{"compound": "zircon-type YAsO4", "space_group": "I41/amd, #141", "method": "HSEsol", "formation energy [eV/atom]": -2.6}
{"compound": "orthorhombic Ba1 F4 Zn1", "space_group": "Cmc21, #36", "method": "rVV10", "formation energy [eV/atom]": -3.3}
{"compound": "bytízite (Cu3SbSe3)", "experiment": "formation enthalpy -164 kJ/mol (powder, 298 K, EMF)", "method": "BEEF-vdW", "formation energy [eV/atom]": -0.1}
{"compound": "hexagonal Al3 Ce1 Ni2", "space_group": "P6/mmm, #191", "method": "BEEF-vdW", "formation energy [eV/atom]": -0.6}